First-principles data

compound & symmetry & case & experiment & method & remark & result \\
\hline
LaLuV2O8 & No. 119 & - & - & HISS & - & K_0 133 GPa \\
orthorhombic NiGe & - & (001) in-plane biaxial strain of -1% & - & GGA-PBEsol & - & lowest ω_opt(Γ) (< 0 if imaginary) 105.2 cm^-1 \\
PdCo8 & No. 139 & biaxially strained by +3% in the (001) plane, cell otherwise fixed & - & MEAM (force field) & - & lowest ω_opt(Γ) (< 0 if imaginary) 139.1 cm^-1 \\
In3AlAs2Sb2 & Cmm2 & -0.5% uniaxial strain along [010] & - & mBJ & - & calculated direct band gap 0.594 eV \\
ScZrTaO6 & P42nm & - & - & HSE & - & lowest ω_opt(Γ) (< 0 if imaginary) 68.31 cm^-1 \\
Ba2Sr2Ti2Se7S & P1 & - & - & MACE-MPA-0 (machine-learned potential) & - & speed of sound (shear waves, polycrystal) 1.600 km/s; Θ_D (elastic) 168.2 K \\
wurtsalt ZnZrN2 & - & biaxially strained by +3% in the (0001) plane, cell otherwise fixed & - & GGA-PBEsol & - & total energy per atom referenced to zero strain 30.19 meV atom⁻¹; mean in-plane normal stress in the tension-positive convention 13.09 GPa \\
orthorhombic CsPbBr3 & No. 62 & -2.4% uniaxial deformation along [100] & - & r²SCAN & without LO-TO splitting & top zone-centre optical mode 148 cm^-1 \\
BaCuSn & Imm2 & on the lattice of BaAgSn & - & r2SCAN+SOC & - & near-Fermi-level density of states (DOS, window half-width ≈ 0.2 eV) 0.221 states/eV per atom \\
Ti2Nb2CN3 & Amm2 & - & - & optB88-vdW & doubtful: it includes the strain energy of another functional's geometry & formation energy per atom -1.15 eV per atom \\
GaN & - & - & hole mobility = 10 cm²/(V s), hole mobility = 30 cm²/(V s) (wurtzite, 300 K), hole mobility = 10 cm²/(V s) (hexagonal, 300 K) & PBEsol on HSE06 bands + SOC & - & μ_h in the basal plane at room temperature 66.86 cm² V⁻¹ s⁻¹; μ_h,c (300 K) 52.98 cm² V⁻¹ s⁻¹; longitudinal hole mobility μ_h (along the stress, T = 300 K) 66.86 cm² V⁻¹ s⁻¹; average hole mobility perpendicular to the stress at room temperature 59.92 cm² V⁻¹ s⁻¹ \\
Ag2AlBO4 & No. 82 & - & - & vdW-DF3-opt2 & - & volume per atom 11.0 Å^3/atom \\
K2NaAs & F-43m & - & - & PET-OMat-S (machine-learned potential) & - & aggregate compressional wave velocity V_P 2.995 km/s; speed of sound (shear waves, polycrystal) 1.292 km/s; Θ_D (elastic) 139.8 K \\
TiPt4Al & Cmmm & +2% biaxial strain in the (001) plane & - & MVS & - & near-Fermi-level density of states (DOS, window half-width ≈ 0.2 eV) 0.436 states/eV per atom \\
As4O5 & No. 11 & - & - & rVV10 & - & volume per atom 17.4 Å^3/atom \\
Ti5Pd & No. 65 & +3% uniaxial deformation along [100] & - & GGA-PBEsol & without LO-TO splitting & top zone-centre optical mode 264 cm^-1 \\
ScGaN2 & No. 25 & - & - & GGA-PBEsol & - & theoretical density 5.728 g/cc; mean distance to the closest neighbouring atom 2.137 Å; a 3.075 Å; lattice parameter b 4.429 Å; lattice parameter c 9.110 Å; average distance from the Ga site to its 6 nearest neighbors 2.159 Å \\
K2Ca2BiAs & No. 99 & - & - & GGA-PBEsol & - & volume per atom 36.0 Å^3/atom \\
wurtzite BeS & - & - & - & SevenNet-l3i5+D3(BJ) (machine-learned potential) & - & volume per atom 14.1 Å^3/atom \\
La2Sc3In2N7 & No. 160 & - & - & HSE & - & calculated band gap 1.34 eV \\
MgZr3 & No. 139 & - & - & HSE & - & lowest ω_opt(Γ) (< 0 if imaginary) 74.01 cm^-1 \\
ZnO & - & - & volume = 11.90 Å³/atom (298 K, diffraction) & r²SCAN & - & volume per atom 11.9 Å^3/atom \\
Na2TlPSe4 & I-42m & at 2 GPa & - & r2SCAN+SOC & - & volume per atom 26.2 Å^3/atom \\
fluorite-type CoSi2 & No. 225 & - & volume = 12.87 Å³/atom (diffraction) & PET-OMAD-S (machine-learned potential) & - & volume per atom 12.5 Å^3/atom \\